Calculated properties

* antifluorite lithium selenide: PBE+D3 calculated VBM–CBM gap 3.2 eV
* GaAlSb2 (P3m1, No. 156): HSE06@PBE calculated VBM–CBM gap 0.9 eV
* CsRbSn2I6 (P4/mmm, No. 123): LDA calculated VBM–CBM gap 0.4 eV; vs measured: Cs0.5Rb0.5SnI3 (alloy, Pnma): band gap = 1.5 eV (film, photoluminescence peak)
* NaLiTa2O6 (R3, No. 146): HSE06@PBE calculated VBM–CBM gap 5.2 eV
* BaSrZr2O6 (Amm2, No. 38): HSE06@PBE calculated VBM–CBM gap 5.2 eV
* Rb2Na2Se3S3 (Cm, No. 8): HSE06+D3(BJ) calculated VBM–CBM gap 1.2 eV
* germanium monosulfide, two-dimensional crystal: HSEsol calculated VBM–CBM gap 1.0 eV
* KLaTi2O6 (P4/mmm, No. 123): HSE06 calculated VBM–CBM gap 3.3 eV
* anatase-type zirconia, -1.5% axial strain in the [001] direction: PBE0@PBE calculated VBM–CBM gap 6.5 eV; vs measured: ZrO2 (phase not stated): band gap = 5.8 eV (gate oxide)
* Ti2AlC MAX phase (P63/mmc), at 9 GPa: LDA (VWN) calculated VBM–CBM gap 0.0 eV; vs measured: Ti2AlC (MAX phase, P63/mmc) at ambient pressure: band gap = 0 eV (a metal, no gap)
* Ru4GeSi3 (R3), +1.2% uniaxial strain along [0001]: HSE06@PBE (remark: doubtful: the step to a band edge, which was taken from another method's bands, may not hold here) calculated VBM–CBM gap 0.3 eV
* magnesium orthosilicate (Fd-3m, No. 227), -1% axial strain in the [001] direction: HSE06@PBE calculated VBM–CBM gap 7.0 eV; vs measured: unstrained Mg2SiO4 (forsterite, Pnma): band gap = 8.7 eV (300 K, normal-incidence specular reflectance)
* Sr2SbTaO6 (P4/mmm, No. 123): PBE calculated VBM–CBM gap 0.0 eV
* Na4B2O5 (C2/c, No. 15), +1% biaxial strain parallel to (100): HSE06@PBE calculated VBM–CBM gap 5.3 eV
* Pb3ZrTi2O9 (Cm, No. 8): HSEsol calculated VBM–CBM gap 3.3 eV
* Rb2PtS2 (Immm, No. 71), +3% biaxial strain parallel to (001): r2SCAN calculated VBM–CBM gap 1.4 eV
* rhombohedral potassium niobate: PBE calculated VBM–CBM gap 2.1 eV
* HfVSe4 (P2/m, No. 10), -0.75% biaxial strain parallel to (100): PBE+D3(BJ) calculated VBM–CBM gap 0.0 eV
* NaSbTe2 (P3m1): GW (G0W0 from PBE) calculated VBM–CBM gap 0.6 eV; vs measured: NaSbTe2 (alloy, Fm-3m): band gap = 0.47 eV
* Mo3WS8 (Imm2, No. 44): GFN1-xTB (tight binding) (remark: doubtful: it relaxed to a cell whose proportions differ from the given one's by over 8%) calculated VBM–CBM gap 1.0 eV
* InGa3Te4 (P3m1, No. 156): r2SCAN+rVV10 calculated VBM–CBM gap 0.3 eV
* AlGa3N4 (P3m1, No. 156), -0.75% axial strain in the [11-20] direction: PBEsol calculated VBM–CBM gap 2.3 eV; vs measured: AlGa3N4 (alloy, P63mc): band gap = 3.95 eV (film, 106 nm, 300 K, spectroscopic ellipsometry)
* In5AlAs6 (Cm, No. 8), -1.5% axial strain in the [100] direction: r2SCAN+D4 calculated VBM–CBM gap 0.4 eV
* NbPt2Se6 (P-3m1), +1.8% shear strain between [1-100] and [0001]: optB88-vdW calculated VBM–CBM gap 0.0 eV